Simulation summary

formula	space group	case	experimental value	method	remark	result
Mg<sub>20</sub>BeSe<sub>20</sub>S	P1, No. 1	-	-	HSEsol	-	formation energy -1.38 eV/atom
BiAsO<sub>3</sub>	P-1, No. 2	(011)-oriented surface	-	DFT-r2SCAN	-	surface energy 0.24 J/m2
InGaI<sub>4</sub> (indium gallium iodide)	Pnna, No. 52	(010)-oriented surface	-	r²SCAN+rVV10	-	surface energy 0.16 J/m2
Na<sub>12</sub>(CN<sub>2</sub>)<sub>5</sub>	C2/m, No. 12	-	-	r²SCAN+rVV10	-	density 2.08 g/cm³; energy above competing phases 27 meV/atom; cohesive energy 4.24 eV/atom; states at Fermi level 0.05 per eV per atom
defect chalcopyrite HgGa2S4	I-4	-	-	DD-r²SCANH with spin-orbit coupling	-	excess of the least direct gap over the band gap by DD-r2SCANH 0.00 eV
Tl<sub>2</sub>InCr<sub>2</sub>HfSe<sub>8</sub>	C2/m, No. 12	-	-	DFT-r2SCAN	-	density 6.24 g/cm³; energy above competing phases 54 meV/atom; cohesive energy 3.70 eV/atom; states at Fermi level 0.44 per eV per atom
LaAsS	Pnma, No. 62	-	-	r²SCAN+rVV10	-	density 5.74 g/cm³; energy above competing phases -101 meV/atom; cohesive energy 5.38 eV/atom; states at Fermi level 0.00 per eV per atom
delafossite cuprous aluminate	R-3m, No. 166	-	electronic permittivity 5.1 (single crystal, in the basal plane, fit to refractive-index dispersion from interference fringes)	DFT-r2SCAN	-	electronic permittivity by r2SCAN 5.23
cation-ordered wurtzite Zn<sub>3</sub>WN<sub>4</sub>	-	-	band gap 4.0 eV (powder, diffuse reflectance)	G0W0 with spin-orbit coupling	-	computed band gap 3.81 eV
AgTiIO<sub>6</sub>	P312, No. 149	-	-	DFT-r2SCAN	-	formation energy -1.24 eV/atom
Mg<sub>4</sub>HfSn<sub>4</sub>GeF<sub>30</sub>	P1, No. 1	-	-	DFT-r2SCAN	-	formation energy -3.19 eV/atom
K<sub>3</sub>Au<sub>4</sub>Te<sub>4</sub> (potassium gold telluride)	Pbam, No. 55	-	-	DFT-r2SCAN	-	net magnetic moment 0.00 μB/atom
Ca<sub>2</sub>MgTe<sub>3</sub> (calcium magnesium telluride)	P6<sub>3</sub>/mcm, No. 193	-	-	r²SCAN+rVV10	-	shear modulus 26 GPa; Young's modulus 65 GPa
SrLaAlTaO5N	Imm2	(110) surface	-	DFT-r2SCAN	may be polar	surface energy 1.61 J/m2
K<sub>4</sub>HgCdTe<sub>2</sub> (potassium mercury cadmium telluride)	R-3m, No. 166	-	-	G0W0 with spin-orbit coupling	-	computed band gap 2.47 eV
Ni<sub>40</sub>IrTe<sub>32</sub> (nickel iridium telluride)	Pm, No. 6	-	-	DFT-r2SCAN	-	density 7.89 g/cm³; energy above competing phases 17 meV/atom; cohesive energy 3.80 eV/atom; states at Fermi level 0.61 per eV per atom